DFT results

Li5W3O11(OH) (P-1) by r2SCAN meta-GGA → energy of formation -2.3 eV/atom
Co3MnNbTe4 (Cm) by r2SCAN meta-GGA → energy of formation -0.2 eV/atom
ScZr3C3 (C2/m) by r²SCAN+rVV10 → energy of formation -0.9 eV/atom
Ni2Rh3 (P21/m) by r2SCAN meta-GGA → energy of formation 0.0 eV/atom
Ti7Ir2C6 (R-3m) by r2SCAN meta-GGA → energy of formation -0.9 eV/atom
MnP4O11 (Cmme) by r²SCAN+U+rVV10 → energy of formation -2.2 eV/atom
Ga4As2O9 (Pmna) by r2SCAN meta-GGA → energy of formation -1.8 eV/atom
Na4Pt4Cu3Ag (C2/m) by r2SCAN meta-GGA → energy of formation -0.2 eV/atom
RuPt (R-3m) by r2SCAN meta-GGA → energy of formation 0.1 eV/atom
La4Ti3O12 (P-1) by r2SCAN meta-GGA → energy of formation -3.6 eV/atom
CuZn2GaTe4 (Pmn2_1) by r2SCAN meta-GGA → energy of formation -0.4 eV/atom
LiMgOF (P4/mmm) by HSEsol → energy of formation -2.9 eV/atom
Hf3Zn2N (Fd-3m) by r2SCAN meta-GGA → energy of formation -0.6 eV/atom
BaGe4O9 (P321) by r2SCAN meta-GGA → energy of formation -2.1 eV/atom
IrAg53Au6Zn20 (R3m) by r2SCAN meta-GGA → energy of formation 0.0 eV/atom
CrTa16Mo7O48 (P1) by r²SCAN+U → energy of formation -2.8 eV/atom
russellite BWO by HSEsol → energy of formation -1.7 eV/atom; vs measured: formation enthalpy -1441 kJ/mol (oxide-melt solution calorimetry)
Sc2AlN3 (C2/m) by r2SCAN meta-GGA → energy of formation -1.8 eV/atom
Sr2ZnGe2OSe6 (P-42_1m) by r²SCAN+rVV10 → energy of formation -1.3 eV/atom
TiTe2 (R3m) by r²SCAN+D4 → energy of formation -0.7 eV/atom; vs measured: TiTe2 (P-3m1): formation enthalpy -50.9 kcal/mol
CaBi2O6 (P4_2/mnm) by r²SCAN+rVV10 → energy of formation -1.5 eV/atom
Ti15Sn4WO40 (P1) by r²SCANh → energy of formation -3.0 eV/atom
ZrNbGa4 (Pmmm) by r2SCAN meta-GGA → energy of formation -0.5 eV/atom
AlIrCl6 (C2) by r²SCAN+rVV10 → energy of formation -1.3 eV/atom
Zr6ZnSb2 (P-62m) by r2SCAN meta-GGA → energy of formation -0.6 eV/atom
Ca5Sb4O15 (P-3c1) by HSE06 hybrid DFT → energy of formation -2.2 eV/atom
Y2AlCr2F15 (Pba2) by r2SCAN meta-GGA → energy of formation -3.8 eV/atom
Bi4Nb10TcTeO36 (P-1) by r2SCAN meta-GGA → energy of formation -2.4 eV/atom
In8W7Se15S7 (P-3) by r2SCAN meta-GGA → energy of formation -0.7 eV/atom
Ba2CuRuO6 (P6_3/mmc) by r²SCANh → energy of formation -1.9 eV/atom
Heusler LiNi2Ge (Fm-3m), nonmagnetic calculation by r2SCAN meta-GGA → energy of formation -0.3 eV/atom
Mn2CrAl (Fm-3m) by r2SCAN meta-GGA → energy of formation -0.2 eV/atom